Simulation summary

* D022 VAl3 in I4/mmm: PBEsol calculated density 3.801 g cm⁻³, average nearest-neighbor distance 2.643 angstrom, lattice parameter along the a axis 3.738 angstrom, unit-cell parameter c 8.247 angstrom, mean Al-site bond distance (CN = 12) 2.736 angstrom [expt.: a = 3.777, c = 8.324 Å (powder X-ray diffraction)]
* RbRu2Ge2 in No. 70, +2% biaxial strain in the (100) plane, other dimensions held: PBE (remark: doubtful) mean density of states in a window of roughly ±0.2 eV centred on EF 0.543 states/eV per atom